Simulation summary

At the PET-OMAD-S (machine-learned potential) level, RbW2O6 [Fd-3m] shows a mean atomic volume of 15.3 Å^3/atom.
According to PET-OMat-S (machine-learned potential), ordered ZnS0.8Te0.2 [I-4m2, no. 119] has a mean atomic volume of 21.9 Å^3/atom.
According to PBEsol, PdAuCuSn2 [P3m1, no. 156] has a mean atomic volume of 18.7 Å^3/atom.
At the PBE level, Si4Ge3C [Pm, no. 6] shows a mean atomic volume of 18.8 Å^3/atom.
At the PET-OMat-S (machine-learned potential) level, GaAlNP [P3m1, no. 156] shows a mean atomic volume of 15.6 Å^3/atom.
At the MACE-MPA-0 (machine-learned potential) level, tetrataenite (NiFe) shows a mean atomic volume of 11.4 Å^3/atom. Experiment gives it a volume of 11.49 Å³/atom (diffraction).
According to SevenNet-0 (machine-learned potential), RuCo6 [C2/m, no. 12] has a mean atomic volume of 11.2 Å^3/atom.
According to PET-OMat-S (machine-learned potential), Co2AlFe [P4/mmm, no. 123] has a mean atomic volume of 11.5 Å^3/atom.
At the PBE level, AlIn2BN4 [Cm, no. 8] shows a mean atomic volume of 11.7 Å^3/atom.
At the PBEsol level, ordered Mg0.4Cd0.4Hg0.2Se [C2, no. 5] shows a mean atomic volume of 27.4 Å^3/atom.
At the EAM (force field) level, Ta2Co [I4/mcm, no. 140] shows a mean atomic volume of 15.7 Å^3/atom. In experiments on it, the volume is 15.49 Å³/atom (diffraction).
According to LDA, ordered Sc0.25Al0.75N [P-43m, no. 215] has a mean atomic volume of 11.1 Å^3/atom.
At the PET-OMat-S (machine-learned potential) level, pyrite CuS2 shows a mean atomic volume of 16.4 Å^3/atom. As measured, CuS2 (Pa-3) has a volume of 16.17 Å³/atom (diffraction).
At the LDA level, SnZnTeSe [R3m] shows a mean atomic volume of 26.6 Å^3/atom.
According to PBEsol, Mn2Cu3 [C2/m, no. 12] has a mean atomic volume of 11.9 Å^3/atom.
According to PBE, BiCuSeO [P4/nmm, no. 129] has a mean atomic volume of 17.8 Å^3/atom.
At the PET-MAD-S 1.6 (machine-learned potential) level, In3GaAs2Sb2 [Cm] shows a mean atomic volume of 30.1 Å^3/atom.
According to AM05, TaNb2C3 [R32, no. 155] has a mean atomic volume of 11.4 Å^3/atom.
According to PBEsol, GaLuO3 [R3c] has a mean atomic volume of 11.1 Å^3/atom.
At the PET-OMat-S (machine-learned potential) level, YSc2N3 [Pmmm] shows a mean atomic volume of 12.6 Å^3/atom.
At the MACE-MPA-0 (machine-learned potential) level, CoNi3Si4 [P21/m, no. 11] shows a mean atomic volume of 11.9 Å^3/atom.
At the PET-MAD-S 1.6+D3(BJ) (machine-learned potential) level, beta-Si3N4 shows a mean atomic volume of 10.3 Å^3/atom. Experiment gives it a volume of 10.39 Å³/atom (150 K, diffraction).
According to r2SCAN, AlTaO4 [Pbcn] has a mean atomic volume of 10.0 Å^3/atom. Experiment gives AlTaO4 (Pbcn) a volume of 10.06 Å³/atom (diffraction).
At the PET-OMat-S (machine-learned potential) level, YSc2GaN4 [Pmm2, no. 25] shows a mean atomic volume of 12.1 Å^3/atom.